[DFT-PBEsol] Mn2CoPdGe2 in P-6m2: average volume per atom = 13.0 A^3/atom
[CHGNet 0.3.0 (machine-learned potential)] Ti6CN5 in P2/m, (001) in-plane biaxial strain of +0.8%: average volume per atom = 9.7 A^3/atom
[DFT-PBE] RuAs4 in P21/c, +2% biaxial strain in the (100) plane, other dimensions held (remark: doubtful: the gap is so narrow that the bands may be crossed or inverted): computed direct band gap = 0.343 eV
[DFT-PBE] BaCa2P2 in Cmc2_1: average volume per atom = 29.5 A^3/atom
[DFT (LDA)] Ga2AlPAs2 in Imm2, under uniaxial strain of -1.2% in the [001] direction: average volume per atom = 21.5 A^3/atom
[HSE06@PBE] ordered In0.5Al0.5Sb in P3m1, under uniaxial strain of -0.75% in the [11-20] direction: computed bandgap energy = 0.97 eV
[DFT-PBEsol] TaWSi4 in Cmmm, under uniaxial strain of -0.75% in the [001] direction: longest Si–X distance (X = first-shell neighbor) = 2.666 angstrom, mean ε_trans = 0.093 %
[GLLB-SC] BAlN2 in P3m1: computed direct band gap = 6.858 eV
[AM05] SrHfO3 (strontium hafnate) in Imma, under uniaxial strain of +1% in the [100] direction: average volume per atom = 13.6 A^3/atom
[DFT-PBEsol] ordered Sn0.1Ge0.9 in Imm2, under uniaxial strain of +0.8% in the [001] direction: average volume per atom = 24.0 A^3/atom
[HSE06@PBE] lonsdaleite (C) in P63/mmc, -1% biaxial strain in the (0001) plane: computed direct band gap = 6.455 eV [expt.: unstrained C (Fd-3m): smallest direct gap 7.3 eV (ultraviolet reflectance with Kramers-Kronig analysis)]
[DFT-PBEsol] CuPt-ordered InGaP2 in R3m: formation energy from the elements = -0.27 eV/atom
[DFT (LDA)] NiAgAl2 in R3m: average vF = 5.727 10⁵ m/s
[DFT-PBE] Y3CdAlS7 in P63, +0.75% biaxial strain in the (0001) plane (remark: doubtful: it includes the strain energy of another functional's geometry): E_strained − E_unstrained = -2.327 meV/atom
[PET-OMat-S (machine-learned potential)] In3AlGa2Se6, sheet, +4.8% biaxial strain in its plane: E_strained − E_unstrained = 31.12 meV/atom, mean in-plane 2D stress (positive = tensile) = 2.762 N/m
[DFT-PBE] WTe2 (tungsten telluride), two-dimensional crystal: density of electronic states g(E) within roughly 0.2 eV on either side of the Fermi level = 0.155 states/eV per atom